Calculated properties

InB$_4$P$_5$ (space group R3m) | HSEsol | calculated band gap 0.00 eV
Pd$_2$AgZn (space group P4/mmm) | HSE06 hybrid DFT | formation energy -0.49 eV/atom
AuIn$_3$As$_2$Te$_2$ (space group P$\bar{4}$m2), at 4 GPa | r2SCAN meta-GGA | lattice constant a 4.327 Å | lattice constant c 12.38 Å | density 6.779 g/cm³ | mean distance to the nearest neighbour 2.629 Å | shortest distance from In to its first shell of neighbours 2.604 Å | longest distance from In to its first shell of neighbours 2.765 Å
Li$_2$BaGeSe$_2$S$_2$ (space group Fmm2) | HSE06 hybrid DFT (remark: without LO-TO splitting) | highest zone-center phonon frequency 395 cm-1
V$_2$Zn$_5$Fe (space group C222) | r2SCAN meta-GGA | calculated band gap 0.00 eV
TiCu$_2$ (space group P6/mmm) | MS1 | density of states within about 0.4 eV of the Fermi level 0.668 states/eV per atom
Zr$_4$Sc$_2$C$_3$ (space group C2/m) | DFT (PBEsol) (remark: without LO-TO splitting) | highest zone-center phonon frequency 579 cm-1
Hf$_3$Se$_2$ (space group I4/mmm) | LDA (VWN) | density of states within about 0.4 eV of the Fermi level 0.408 states/eV per atom
SnO (space group P213) | DFT (PBEsol) (remark: without LO-TO splitting) | highest zone-center phonon frequency 413 cm-1
In3AlP3N (space group Pmm2) | HSE06 hybrid DFT (remark: without LO-TO splitting) | highest zone-center phonon frequency 500 cm-1
nickel carbide (space group R$\bar{3}$c), +2% (10$\bar{1}$0) biaxial strain, out-of-plane dimension fixed | PET-OMAD-S (machine-learned potential) | lowest optical phonon at the zone centre (negative if imaginary) 133.2 cm⁻¹
CsRb$_2$K$_3$TeS$_2$Se$_3$ (space group P1) | r2SCAN meta-GGA | mean electron effective mass 0.41 m_e
A15 V$_3$Ir, +3% strain along [001], no Poisson relaxation | DFT (PBEsol) (remark: without LO-TO splitting) | highest zone-center phonon frequency 326 cm-1
zirconium trisulfide (space group P2$_1$/m), -1.2% biaxial strain parallel to (001) | r2SCAN+D3(BJ) | longest distance from Zr to its first shell of neighbours 2.696 Å | strain normal to the (001) plane 0.681 %
Zr$_3$FeRh$_2$ (space group P4/mmm) | TM | density of states within about 0.2 eV of the Fermi level 0.828 states/eV per atom | spin polarisation near the Fermi level 18.52 % | largest spin moment on one atom 1.293 μB
Ru$_2$AgCu$_3$ (space group Amm2) | DFT (PBEsol) | lowest optical phonon at the zone centre (negative if imaginary) 63.98 cm⁻¹
CaCu$_4$In (space group F$\bar{4}$3m) | r2SCAN meta-GGA | electron-phonon coupling constant λ 0.345 | electrons' mean free path at 300 K 9.146 nm
Au$_3$Zn (space group Pm$\bar{3}$m) | DFT (PBEsol) | volume 16.3 Å³/atom; vs observed: Au3Zn (Cmce): volume 16.26 Å³/atom (diffraction)
InSbS$_3$ (space group Cmc2$_1$), under uniaxial strain of -1.2% in the [010] direction | r2SCAN+D3(BJ) | calculated smallest direct gap 1.393 eV
MoSTe (space group Cm), under uniaxial strain of -3% in the [010] direction | PET-OMat-S+D3(BJ) (machine-learned potential) | lowest optical phonon at the zone centre (negative if imaginary) 78.49 cm⁻¹
VCrB$_2$ (space group Amm2), at 2.5 GPa | DFT-LDA | density of states within about 0.2 eV of the Fermi level 0.555 states/eV per atom | mean Fermi velocity 3.494 10⁵ m/s
Th4Si3GeSe4 (space group C2/m) | DFT (PBEsol) | density of states within about 0.4 eV of the Fermi level 0.232 states/eV per atom | shear modulus (Hill average) 57.37 GPa | Young's modulus (Hill average) 144.7 GPa | highest zone-centre vibration of the computed cell 300.8 cm⁻¹ | Poisson's ratio (Hill average) 0.261 | longitudinal speed of sound in a polycrystal 4.579 km/s
VSb$_4$ (space group C2/c) | HSE06 hybrid DFT (remark: doubtful: it relaxed to a cell whose proportions differ from the given one's by over 8%) | largest spin moment on one atom 2.672 μB
Sc2GeSe4 (space group Fd-3m) | DFT (PBEsol) | lowest optical phonon at the zone centre (negative if imaginary) 65.90 cm⁻¹ | birefringence (extraordinary less ordinary index) 0.000
Cs2MgPbTe4 (space group I-42m) | HSE06 hybrid DFT | calculated band gap 1.15 eV
Ru$_2$RhNiAl$_4$ (space group Pmm2) | r2SCAN meta-GGA | volume 12.9 Å³/atom
Zr$_2$Zn (space group I4/mmm) | PET-OMAD-S (machine-learned potential) | formation energy -0.19 eV/atom
TiZrMoIr (space group F$\bar{4}$3m) | DFT (PBEsol) | lowest optical phonon at the zone centre (negative if imaginary) 162.3 cm⁻¹ | electron-phonon coupling constant λ 0.664 | electrons' mean free path at 300 K 4.581 nm
AgCuF$_6$ (space group R$\bar{3}$), +2.4% (11$\bar{2}$0) biaxial strain, out-of-plane dimension fixed | HSE06 hybrid DFT (remark: doubtful: two programs disagree under PBEsol) | energy relative to the unstrained cell 4.830 meV/atom
ScNb2Ru3 (space group P4/mmm) | HSE06 hybrid DFT (remark: doubtful) | density of states within about 0.2 eV of the Fermi level 0.355 states/eV per atom
Cs2ZnCl5 (space group P4/mmm) | HSE03 | calculated band gap 0.00 eV
infinite-layer SrCuO2 (space group P4/mmm) | MS-PBEl | density of states within about 0.2 eV of the Fermi level 0.176 states/eV per atom | mean Fermi velocity 6.919 10⁵ m/s